Computed values

* alpha-GaN, +3% biaxial strain in the (0001) plane: DFT-PBEsol V/N 11.9 A^3/atom; vs experimental value: unstrained GaN (P63mc): volume = 11.52 Å³/atom (diffraction)
* Cu2FCl (P4/mmm), at 2 GPa: DFT (r2SCAN) V/N 13.5 A^3/atom
* Ba2LaCu2VO8 (P4/mmm): MACE-MPA-0 (machine-learned potential) V/N 13.4 A^3/atom
* Cu2InGaO4 (C2/m): DFT-PBEsol V/N 12.3 A^3/atom
* Pb5C3Ge2 (R3m), at 3 GPa: DFT-PBE V/N 22.6 A^3/atom
* SrAgSeH (P4/nmm): DFT-PBE V/N 20.2 A^3/atom
* rock-salt TiC: PW91 V/N 10.2 A^3/atom; vs experimental value: volume = 10.13 Å³/atom (diffraction)
* NaLaTi2O6 (I-42m), -2.4% biaxial strain in the (001) plane: SevenNet-0 (machine-learned potential) V/N 11.4 A^3/atom
* GeSb (Fm-3m), +1% biaxial strain in the (001) plane: DFT-PBE V/N 25.1 A^3/atom
* bcc Ni: DFT-PBE V/N 11.0 A^3/atom; vs experimental value: Ni (Fm-3m): volume = 10.94 Å³/atom (293 K, diffraction)
* Ge3Si (P-4m2), +0.75% uniaxial strain along [100]: GFN1-xTB (tight binding) V/N 23.8 A^3/atom
* EuSrTi2O6 (I-42m): DFT-PBEsol V/N 11.7 A^3/atom